First-principles data

According to LAK, Cd2HgZnS4 (space group R3m) has a computed smallest direct gap of 1.278 eV. At the LDA (VWN) level, P (space group Amm2) shows a computed smallest direct gap of 0.942 eV. Experimentally, P (A17, Cmce) has a band gap of 0.3 eV. According to HSE06, trigonal As4 Ca1 Mg5 (space group P-3m1, no. 164) has a computed smallest direct gap of 1.987 eV. According to HSE06, orthorhombic Bi1 Li2 Rb4 Sb1 (space group Amm2, no. 38) has a computed smallest direct gap of 1.210 eV. At the WC level, cubic As1 Au1 Ba1 Sr1 (space group F-43m, no. 216) shows a computed smallest direct gap of 0.783 eV. At the WC level, monoclinic Cl2 P1 Zn2 (space group C2/m, no. 12) (lattice fixed to that of Hg2PCl2) shows a computed smallest direct gap of 2.232 eV. At the HSE06 level, tetragonal Br1 Cd1 Cl1 O2 Sr2 (space group I4mm, no. 107) shows a computed smallest direct gap of 4.257 eV and a hole mass (harmonic mean over directions) of 0.590 m_e. According to r2SCAN, tetragonal Au1 Br6 Cs2 Cu1 (space group I4/mmm, no. 139) has a computed smallest direct gap of 0.610 eV. According to r2SCAN, triclinic Ag1 Ge1 Hg1 Na1 S1 Se3 (space group P1, no. 1) has a computed smallest direct gap of 0.775 eV. At the sX-LDA level, rhombohedral Bi2Se3 (space group R-3m, no. 166) shows a computed smallest direct gap of 0.628 eV. Experimentally, it has a band gap of 0.28 eV (tetradymite type). At the HSE06 level, SrMg2As2 (space group P-3m1) (on the lattice of SrMg2P2) shows a computed smallest direct gap of 2.753 eV. At the HSE06 level, tetragonal Hf1 O8 Pb1 Si2 (space group I-4m2, no. 119) shows a computed smallest direct gap of 3.125 eV. At the PBEsol level, orthorhombic Be2 Hg2 S1 Te3 (space group Pmm2, no. 25) (under biaxial strain of -3% in the (001) plane, other dimensions fixed) shows a computed smallest direct gap of 0.257 eV. At the HSE06 level, trigonal Pb3 S4 Se2 Sn3 (space group P3m1, no. 156) shows a computed smallest direct gap of 0.434 eV. According to GW (G₀W₀@r2SCAN), cubic Ga1 Mg1 Rh1 Ti1 (space group F-43m, no. 216) has a computed smallest direct gap of 1.546 eV. According to PBEsol, rhombohedral Cd3 Mg1 Te5 Zn1 (space group R3m, no. 160) has a computed smallest direct gap of 0.847 eV. At the rSCAN level, wurtzite SiGe (space group P63mc, no. 186) ([11-20], [0001] shear strain component = +1.2%) shows a computed smallest direct gap of 0.752 eV. At the DD-RSH-CAM level, GeSiC2 (space group P-6m2) (at 1.5 GPa) shows a computed smallest direct gap of 2.352 eV. According to r2SCAN, Mg4NbBiN6 (space group Cm) has a computed smallest direct gap of 1.986 eV. At the r2SCANh+SOC level, rhombohedral Cd2 S5 Te2 Zn5 (space group R3m, no. 160) shows a computed smallest direct gap of 0.818 eV. At the HSE06 level, rhombohedral Li1 O6 Sc2 Ta1 (space group R3, no. 146) (+1.5% biaxial strain parallel to (0001)) shows a computed smallest direct gap of 5.974 eV, an energy relative to the unstrained cell of 5.320 meV/atom and a mean in-plane stress, positive in tension of 4.825 GPa. At the rMS-RPBEl level, BaCu2HfS4 (space group I222) (on the lattice of BaCu2HfSe4) shows a computed smallest direct gap of 1.992 eV. According to DD-r2SCANH, cubic Mg1 Te1 (space group F-43m, no. 216) (-2% biaxial strain parallel to (111)) has a computed smallest direct gap of 3.946 eV. Experiment gives unstrained Mg1 Te1 (F-43m) a band gap of 3.6 eV. At the HISS level, CdInPSe (space group R3m) shows a computed smallest direct gap of 1.688 eV.